First-principles data

crystal & space group & functional & remark & volume per atom [A^3/atom] & observed \\
\hline
RuRh5Al6 & Immm & DFT-PBEsol & - & 13.1 & - \\
Ga$_{8}$Te$_{5}$Se$_{3}$ & Pm, monoclinic & rev-vdW-DF2 & - & 28.7 & - \\
Sn$_{5}$Pt$_{2}$ & R$\bar{3}$m, rhombohedral & DFT-PBEsol & - & 23.4 & - \\
Sb6Te3Se & Pm & SG4 & - & 28.9 & - \\
CdMgSSe & Cm, monoclinic & r²SCAN+D4 & - & 25.5 & - \\
Sc$_{3}$As$_{2}$S & Immm, orthorhombic & DFT-r2SCAN & - & 19.6 & - \\
Al$_{3}$NiCu & Cmcm, orthorhombic & DFT-HSE06 & - & 13.3 & - \\
MnP-type MoAs & - & MACE-MPA-0 (machine-learned potential) & - & 16.2 & - \\
YSeO$_{3}$F & P2$_{1}$/m, monoclinic & DFT-r2SCAN & - & 16.7 & - \\
Mo$_{3}$Zr$_{2}$Ge$_{4}$ & P2$_{1}$/c, monoclinic & DFT-r2SCAN & - & 16.6 & - \\
AuAlS2 & P42/m & DFT-r2SCAN & - & 27.0 & - \\
AuWTa & P4/nmm, tetragonal & r²SCAN+SOC & - & 16.8 & - \\
In1 S1 Sb3 Se1 Te4 & No. 6 & PET-OMAD-S+D3(BJ) (machine-learned potential) & - & 27.3 & - \\
Zn$_{5}$Rh$_{6}$B & Immm, orthorhombic & PET-OMat-S (machine-learned potential) & - & 13.2 & - \\
Hf2ZrO & C2 & DFT-PBEsol & - & 16.9 & - \\
Cd4SnS5 & I4/mmm & DFT-r2SCAN & - & 21.1 & - \\
Ag2Cu3 & P4/nmm & PET-OMAD-S (machine-learned potential) & - & 13.5 & - \\
Zn$_{2}$CuTa & Cmmm, orthorhombic & BEEF-vdW & - & 14.8 & - \\
ZnAgAu$_{6}$Ba$_{2}$ & C2/m, monoclinic & DFT-r2SCAN & - & 25.3 & - \\
Si$_{2}$CGe & Pmc2$_{1}$, orthorhombic & DFT-PBEsol & - & 15.0 & - \\
InFe$_{2}$Hf$_{3}$ & P4/mmm, tetragonal & PET-OMat-S (machine-learned potential) & - & 17.7 & - \\
CoCeSb$_{2}$ & P4/nmm, tetragonal & PET-OMat-S (machine-learned potential) & - & 22.8 & - \\
AuCs$_{5}$As$_{2}$ & R$\bar{3}$m, rhombohedral & DFT-HSE06 & - & 40.9 & - \\
LaY5Bi6 & C2/m & DFT-r2SCAN & - & 32.5 & - \\
AlAg$_{2}$Ti & Fm$\bar{3}$m, cubic & r²SCAN+rVV10 & - & 16.3 & - \\
Sr$_{6}$Se$_{2}$TeS$_{3}$ & Cm, monoclinic & DFT-PBEsol & doubtful: it relaxed to a cell whose proportions differ from the given one's by over 8% & 29.1 & - \\
Ni$_{2}$Mo & I4/mmm, tetragonal & DFT-r2SCAN & - & 12.1 & - \\
BiVO4 & C2 & DFT-r2SCAN & - & 15.4 & BiVO4 (Pbcn): volume = 13.51 Å³/atom (diffraction) \\
AlZnSbTe & R3m, rhombohedral & DFT-PBEsol & - & 28.5 & - \\
AuRb$_{3}$K$_{2}$O$_{2}$Te & Pmm2, orthorhombic & r²SCANh & - & 32.2 & - \\
AgTaHf & P4/nmm, tetragonal & r²SCAN+D3(BJ) & - & 18.5 & - \\
Al2PAs & I-42d & MS-PBEl & - & 22.0 & - \\